{"compound": "ZrSSe", "space_group": "P3m1", "method": "DFT (PBEsol)", "computed bandgap energy [eV]": 0.54, "observed": "ZrSSe (alloy, P-3m1): band gap = 1.32 eV (optical absorption)"}
{"compound": "CsRbAl2S4", "space_group": "C2", "system": "-2% uniaxial strain along [010]", "method": "HSE06 hybrid DFT", "computed bandgap energy [eV]": 4.48}
{"compound": "LiAlC", "space_group": "F-43m", "method": "revM06", "computed bandgap energy [eV]": 2.99}
{"compound": "orthorhombic PbGa2S2Se2", "space_group": "Cccm, No. 66", "method": "HSE06 hybrid DFT", "computed bandgap energy [eV]": 2.92}